First-principles data

Compound	Symmetry	Case	expt.	Theory	Result
MgTe	Fm$\bar{3}$m, No. 225	-	-	GGA-PBEsol	shear modulus (VRH average) 33.29 GPa; Young's modulus E in the Hill approximation 81.80 GPa; stiffness matrix element C11 100.4 GPa; stiffness matrix element C12 25.10 GPa; stiffness matrix element C44 30.66 GPa
rock-salt ZrN	Fm-3m	-	volume = 11.99 Å³/atom (diffraction)	GGA-PBEsol	V/N 12 Å3/atom
scheelite-type PbWO4	I41/a	-	band gap = 4.7 eV (thermoluminescence and photocurrent)	HSE06@PBE	calculated band gap E$_{g}$ 4.4 eV
zincblende ZnO	-	+4.5% biaxial strain in the (111) plane	unstrained ZnO (P63mc): volume = 11.80 Å³/atom (diffraction)	PET-OMAD-S (machine-learned potential)	V/N 12 Å3/atom